Compound & Symmetry & System & Functional & Remark & Result & experiment \\
\hline
BeAg2SnS4 & I-42m, #121 & - & r²SCAN0 & - & calculated minimum direct energy gap 2.530 eV & - \\
FePt2Co6 & C2/m & - & MACE-MPA-0 (machine-learned potential) & - & Voigt–Reuss–Hill shear modulus 83.23 GPa; Young's modulus (Voigt–Reuss–Hill average) 219.3 GPa; νH 0.318; longitudinal sound velocity vl (polycrystalline) 5.097 km s⁻¹; aggregate shear-wave velocity VS 2.636 km s⁻¹; θD^el 380.4 K & - \\
Ag2CaI4 & C2/m, #12 & - & vdW-DF & - & enthalpy of formation -1.2 eV/atom & - \\
GeS2 & I-42d, #122 & - & MS0 & - & calculated minimum direct energy gap 3.419 eV & - \\
Zr3TaIn2C2 & P3m1, #156 & - & DFT (PBEsol) & - & lowest optical-branch frequency at the BZ center (negative for an imaginary mode) 59.53 cm⁻¹ & - \\
ordered SrSe0.8Te0.2 & I4/m, #87 & - & SOGGA & - & atomic volume 31 Å^3/atom & - \\
TiFe3Al2 & P4/mmm, #123 & - & MN15-L & doubtful & magnetic moment 0.0 μB/atom & - \\
C28H14S2 & P-1, #2 & - & r²SCAN+D3(BJ) & doubtful: the cell isn't fully relaxed & conduction-band effective mass 5.34 mₑ & - \\
SmScSi & I4/mmm, #139 & +2.4% equibiaxial strain in (100) & DFT (PBEsol) & - & DOS near EF (about ±0.2 eV) 3.897 states/eV per atom; spin polarisation near the Fermi level 90.44 %; largest on-site spin moment 5.478 μB; E(ε) − E(0) 7.697 meV atom⁻¹; average in-plane stress (tensile positive) 2.500 GPa & - \\
Hf2WCo3AlGe2 & Pm, #6 & - & PET-OMat-S (machine-learned potential) & - & atomic volume 15 Å^3/atom & - \\
La2O3 & Pnma, #62 & (100)-plane biaxial strain: +1%, cell clamped out of plane & DFT (PBEsol) & - & conduction-band effective mass 0.82 mₑ & - \\
Ba3W2O9 & R-3m, #166 & under an applied pressure of 6 GPa & MACE-MPA-0+D3(BJ) (machine-learned potential) & - & atomic volume 14 Å^3/atom & Ba3W2O9 (R-3c) at ambient pressure: volume = 14.80 Å³/atom (diffraction) \\
C8H20Cu2I2N4S4 & P-1 & at 1 GPa & r²SCAN+D3(BJ) & - & density 2.498 g/cm3; mean NN distance 1.280 Å; shortest I–X distance (X in the first shell) 2.558 Å; longest I–neighbour distance in the first coordination sphere 2.633 Å; relative volume variation -6.068 % & - \\
NbPt3 & P21/m & at 15 GPa & DFT (PBEsol) & - & atomic volume 15 Å^3/atom & NbPt3 (P21/m) at ambient pressure: volume = 15.35 Å³/atom (diffraction) \\
ordered GeS0.25Se0.5Te0.25 & P2/m, #10 & - & vdW-DF3-opt1 & - & atomic volume 22 Å^3/atom & - \\
TiPt2S6 & R-3, #148 & under an applied pressure of 3 GPa & HSE06+D3 & - & conduction-band effective mass 0.98 mₑ & - \\
PrNiSi & P4/nmm, #129 & - & DFT (PBEsol) & - & magnetic moment 0.8 μB/atom & - \\
RbMgAgTe2 & I-4m2, #119 & - & DD-RSH-CAM & - & calculated minimum direct energy gap 2.807 eV & - \\
Li2SrGeSe4 & I-42m, #121 & under an applied pressure of 0.5 GPa & SCAN & - & harmonic average of the effective mass of holes over crystal directions 0.636 mₑ & - \\
AsCl3 & P21/c & at 8 GPa & PET-OMat-S+D3(BJ) (machine-learned potential) & - & atomic volume 21 Å^3/atom & - \\
BaSrSnO4 & Cmcm, #63 & - & MACE-MPA-0 (machine-learned potential) & - & enthalpy of formation -2.5 eV/atom & - \\
Pb2TiO4 & I4/mmm, #139 & under an applied pressure of 6 GPa & HSE06 hybrid DFT & - & atomic volume 13 Å^3/atom & - \\
VP & I41md, #109 & - & PET-OMAD-S (machine-learned potential) & - & Voigt–Reuss–Hill shear modulus 117.4 GPa; Young's modulus (Voigt–Reuss–Hill average) 290.2 GPa; C11 324.2 GPa; C12 160.4 GPa; C13 111.0 GPa; C33 259.3 GPa & - \\
PtCu & Cmmm, #65 & - & DFT (PBEsol) & - & DOS near EF (about ±0.2 eV) 0.680 states/eV per atom; energy per atom referenced to the Pmmn structure -13.66 meV atom⁻¹ & - \\